- BaTe<sub>3</sub>O<sub>7</sub> (P2<sub>1</sub>/c): r2SCAN elastic stiffness C11 85.2 GPa, elastic stiffness C12 24.8 GPa, elastic stiffness C13 21.3 GPa, elastic stiffness C22 77.9 GPa, elastic stiffness C23 22.6 GPa, elastic stiffness C33 49.6 GPa
- Ca<sub>2</sub>MgPd<sub>2</sub> (P4/mbm): r2SCAN Pd–Pd nearest-neighbor distance 2.82 Å, minimum magnesium–palladium bond distance d<sub>min</sub> 2.90 Å, minimum calcium–palladium bond distance d<sub>min</sub> 2.94 Å
- CsEu(SeO<sub>4</sub>)<sub>2</sub> (R-3): r2SCAN formation energy relative to the convex hull 0.0 meV/atom, energy of cohesion 4.10 eV per atom, theoretical density 4.24 g cm⁻³
- Ge19P4Br4 (P-43n): r2SCAN mean atoms-in-molecules (AIM) charge on Ge 0.26 e, mean atoms-in-molecules (AIM) charge on P -0.59 e, mean atoms-in-molecules (AIM) charge on Br -0.66 e
- CsSbH<sub>2</sub>Cl<sub>8</sub> (P-1): r2SCAN+rVV10 elastic stiffness C24 1.1 GPa, elastic stiffness C25 -0.7 GPa, elastic stiffness C26 1.4 GPa, elastic stiffness C34 -2.9 GPa, elastic stiffness C35 -1.5 GPa, elastic stiffness C36 -2.0 GPa
- TlScS2 (P63/mmc): HSE06 calculated energy band gap 1.44 eV [experiment: band gap = 1.51 eV (optical)]
- Li<sub>4</sub>MnTiO<sub>6</sub> (C2): r2SCAN+U hole mass m<sub>h</sub> at 10 degrees from [101] 1.8 m0, hole effective mass along the b axis 2.6 m0, hole mass m<sub>h</sub> at 11 degrees from [10−1] 11 m0
- filled skutterudite LaPt<sub>4</sub>Ge<sub>12</sub>: r2SCAN bulk modulus B 118 GPa
- TaV<sub>2</sub>MoO<sub>6</sub> (R3): r2SCAN+U net spin moment 0.00 μ_B/atom
- MgCdGeCl6 (P42nm): r2SCAN+rVV10 hole eff. mass (ab plane) 1.0 m0, c-axis hole effective mass 18 m0
- Hf<sub>2</sub>RhPt (Cmcm): r2SCAN lightness in the CIE L*a*b* color space 74, colour parameter a* 3, b* 4, CIELAB chroma C* 5
- Ba<sub>2</sub>MnHfO<sub>6</sub> (Fm-3m): r2SCAN+U dE_g/dP 47.3 meV/GPa, calculated dE_g/d ln V -8.20 eV, calculated change in the smallest direct energy gap per unit volumetric strain -8.20 eV, fractional change in magnetic moment per fractional change in volume 0.62, modulus of hydrostatic compression 173 GPa